Calculated properties

| formula | space group | case | method | remark | result | measured |
|---|---|---|---|---|---|---|
| barium tantalum oxide (Ba3Ta2O8) | R-3m | Ti atom occupying a Ta lattice site (TiTa), substituted fraction x = 1/4 | HSE06 hybrid DFT | - | theoretical widest gap near the Fermi level 5.159 eV; theoretical gap between filled and empty levels 0.227 eV; net spin moment of the cell 1 μB; largest spin moment on one atom 0.255 μB | - |
| ordered Cd0.4Zn0.6S0.2Se0.8 | R3m | - | HSE06 hybrid DFT | - | theoretical widest gap near the Fermi level 1.853 eV; theoretical gap between filled and empty levels 1.853 eV | - |
| CdSiP2 | I-42d | Ti atom occupying a Cd lattice site (TiCd), substituted fraction x = 1/10 | r2SCANh | - | theoretical widest gap near the Fermi level 1.280 eV; theoretical gap between filled and empty levels 1.280 eV; net spin moment of the cell 2 μB; largest spin moment on one atom 1.425 μB | undoped CdSiP2 (chalcopyrite, I-42d): band gap 2.3 eV |
| indium tin oxide (In4Sn3O12) | P1 | - | HISS | - | theoretical widest gap near the Fermi level 4.072 eV; theoretical gap between filled and empty levels 4.072 eV | In4Sn3O12 (alloy, R-3): optical gap 3.8 eV (film, UV absorption edge) |
| zinc tantalum oxide (Zn3Ta2O8) | C2/c | - | DD-RSH-CAM | - | theoretical widest gap near the Fermi level 6.925 eV; theoretical gap between filled and empty levels 6.925 eV | band gap 4.5 eV (powder, UV-Vis diffuse reflectance) |
| HfSTe | - | Ti atom occupying a Hf lattice site (TiHf) (12-fold site) in a sheet, substituted fraction x = 1/12 | HISS | doubtful | theoretical widest gap near the Fermi level 0.377 eV; theoretical gap between filled and empty levels 0.377 eV | - |
| rubidium chloride (RbCl) | R3m | S atom occupying a Cl lattice site (SCl) (site 2 of 2), dopant: S, 25% | LAK | - | theoretical widest gap near the Fermi level 3.153 eV; theoretical gap between filled and empty levels 0.000 eV | undoped RbCl (rocksalt, Fm-3m): band gap 8.2 eV (80 K, direct, Γ15(3/2)-Γ1 interband threshold, optical absorption) |
| MgCd5S5Se | P3m1 | - | rev-vdW-DF2 | - | theoretical widest gap near the Fermi level 0.787 eV; theoretical gap between filled and empty levels 0.787 eV | - |